First-principles data

ordered AgGa0.25Al1.75 [R3m] | DFT (PBEsol) | density of states within about 0.4 eV of the Fermi level: 0.303 states/eV per atom
Ni5Cu3In4 [P3m1] | DFT (PBEsol) | density of states within about 0.4 eV of the Fermi level: 0.543 states/eV per atom
antiperovskite ZnCo3C, no spin | DFT (PBEsol) (remark: doubtful) | density of states within about 0.4 eV of the Fermi level: 0.971 states/eV per atom
ordered Ta0.5Nb0.5Co2 [P-6m2], spins alternating (11-20) planes | DFT (PBEsol) | density of states within about 0.4 eV of the Fermi level: 1.440 states/eV per atom | spin polarisation near the Fermi level: -3.47 % | energy relative to the ferromagnetic start: 0.00 meV per Co atom
LuFe4Al8 [I4/mmm], at 4 GPa | DFT (PBE) | density of states within about 0.4 eV of the Fermi level: 0.537 states/eV per atom | spin polarisation near the Fermi level: -20.70 % | largest spin moment on one atom: 1.278 μB; vs lab value: LuFe4Al8 (I4/mmm) at ambient pressure: ordered moment 1.3 μB (for Fe)
NaMgPO3 [Cmcm] | optB86b-vdW (remark: doubtful) | density of states within about 0.4 eV of the Fermi level: 0.617 states/eV per atom
PdSe2 [Pa-3], -2% uniaxial strain along [111] | DFT (PBEsol) | density of states within about 0.4 eV of the Fermi level: 0.556 states/eV per atom | energy relative to the unstrained cell: 1.796 meV/atom | uniaxial stress, positive in tension: -1.493 GPa
WTi2SnS8 [C2/m], +2% uniaxial strain along [001], other dimensions held | GFN1-xTB (tight binding) | density of states within about 0.4 eV of the Fermi level: 0.577 states/eV per atom | energy relative to the unstrained cell: 1.610 meV/atom | uniaxial stress, positive in tension: 1.600 GPa
RuCo2PtSi8 [R3m], -1% biaxial strain in the (0001) plane | DFT (PBE) | density of states within about 0.4 eV of the Fermi level: 0.344 states/eV per atom | energy relative to the unstrained cell: 1.676 meV/atom | mean in-plane stress, positive in tension: -2.000 GPa
Mn3PtTe4 [C2/m], no spin | DFT (PBE) | density of states within about 0.4 eV of the Fermi level: 1.110 states/eV per atom
Sc5PtSb3 [P6_3/mcm] | DFT (PBE) | density of states within about 0.4 eV of the Fermi level: 0.927 states/eV per atom
LiCu2F5 [Cmcm] | vdW-DF2 | density of states within about 0.4 eV of the Fermi level: 0.683 states/eV per atom | largest spin moment on one atom: 0.002 μB
HfZr5N6 [C2/m] | DFT (PBE) | density of states within about 0.4 eV of the Fermi level: 0.322 states/eV per atom
ordered W0.75Mo0.25Si2 [Cmmm] | DFT (PBEsol) (remark: doubtful: the average over energy may be far from the value at the Fermi level itself, and can even change the other way) | density of states within about 0.4 eV of the Fermi level: 0.120 states/eV per atom
HfZrSiGe [Pm] | DFT (PBEsol) | density of states within about 0.4 eV of the Fermi level: 0.338 states/eV per atom
HfTiVN3 [P-3m1], P-3m1 order with 33% unlike pairs | DFT (r2SCAN) | density of states within about 0.4 eV of the Fermi level: 0.499 states/eV per atom | energy relative to the P3m1 order: -1.241 meV/atom
Hf4Zr2C3N3 [Cm], +2.4% biaxial strain in the (010) plane | DFT (r2SCAN) | density of states within about 0.4 eV of the Fermi level: 0.222 states/eV per atom | energy relative to the unstrained cell: 23.47 meV/atom | mean in-plane stress, positive in tension: 12.24 GPa
FeAu7 [I4/mmm], +2% uniaxial strain along [110] | DFT (PBEsol) | density of states within about 0.4 eV of the Fermi level: 0.719 states/eV per atom | largest spin moment on one atom: 3.128 μB | energy relative to the unstrained cell: 0.935 meV/atom | uniaxial stress, positive in tension: 0.401 GPa
ordered Sn0.25Si0.25Ge0.5 [Pm], +1.5% biaxial strain in the (100) plane | DFT (r2SCAN) | density of states within about 0.4 eV of the Fermi level: 0.048 states/eV per atom | energy relative to the unstrained cell: 4.489 meV/atom | mean in-plane stress, positive in tension: 2.056 GPa
ordered Pt5Ga0.5Al0.5P [Pmmm], +3% uniaxial strain along [100], other dimensions held | DFT (PBEsol) | density of states within about 0.4 eV of the Fermi level: 0.218 states/eV per atom | energy relative to the unstrained cell: 12.70 meV/atom | uniaxial stress, positive in tension: 8.834 GPa
Ta5CrC3Si3 [Cm] | DFT (PBEsol) | density of states within about 0.4 eV of the Fermi level: 0.431 states/eV per atom
Sb [P4/mmm] | TPSS | density of states within about 0.4 eV of the Fermi level: 0.524 states/eV per atom | energy relative to the I41/amd structure: -45.64 meV/atom
Ni4Cu3In7 [P3m1], at 5 GPa | DFT (PBEsol) (remark: doubtful) | density of states within about 0.4 eV of the Fermi level: 0.758 states/eV per atom
Cu2SiO4 [I4_1/amd] | DFT (PBE) | density of states within about 0.4 eV of the Fermi level: 0.175 states/eV per atom | spin polarisation near the Fermi level: -7.44 % | largest spin moment on one atom: 0.604 μB